We ran r2SCAN on Nd2V2O4(SeO3)4·H2O [C2/c] and found that its enthalpy of formation is -1.90 eV atom⁻¹. We ran r2SCAN on ZnPtGe [F-43m] and found that its enthalpy of formation is -0.40 eV atom⁻¹. When Li2SiCl6 [Fm-3m] is calculated with r2SCAN, the enthalpy of formation is -1.41 eV atom⁻¹. We ran r2SCAN on ordered K0.5Li1.5Au [P4/nmm] and found that its enthalpy of formation is -0.35 eV atom⁻¹. We ran r2SCAN on BeCaSi [P4/nmm] and found that its enthalpy of formation is -0.35 eV atom⁻¹. When TaTlO2I2 [Amm2] is calculated with r2SCAN+rVV10, the enthalpy of formation is -1.68 eV atom⁻¹. We ran r2SCAN+rVV10 on RbIn3Ga2Te8 [C2/m] and found that its enthalpy of formation is -0.51 eV atom⁻¹. Measurements on PbYb2 (Pnma) find a formation enthalpy of -201 kJ/mol (300 K, direct synthesis calorimetry). When PbYb2 [P6_3/mmc] is calculated with r2SCAN, the enthalpy of formation is -0.64 eV atom⁻¹. We ran r2SCAN+rVV10 on ordered Cd0.8Zn0.2Te [I-4] and found that its enthalpy of formation is -0.52 eV atom⁻¹. When SnPbI4 [P2/m] is calculated with rev-vdW-DF2, the enthalpy of formation is -0.58 eV atom⁻¹. Measurements on MgV2O6 (C2/m) find a formation enthalpy of -2200 kJ/mol (298 K, Kubaschewski's thermochemical tables). When columbite-type MgV2O6 [Pbcn] is calculated with r2SCAN+rVV10, the enthalpy of formation is -2.71 eV atom⁻¹. We ran r2SCAN on Mo2Hg2O7 [P-1] and found that its enthalpy of formation is -1.60 eV atom⁻¹. When KCsP3 [Fmmm] is calculated with r2SCAN, the enthalpy of formation is -0.59 eV atom⁻¹. We ran r2SCAN+rVV10 on Tl2Sn2S3 [C2/c] and found that its enthalpy of formation is -0.49 eV atom⁻¹. When PbCdPt [F-43m] is calculated with r2SCAN, the enthalpy of formation is -0.30 eV atom⁻¹. When PbLiF3 [R3m] is calculated with r2SCAN, the enthalpy of formation is -2.80 eV atom⁻¹.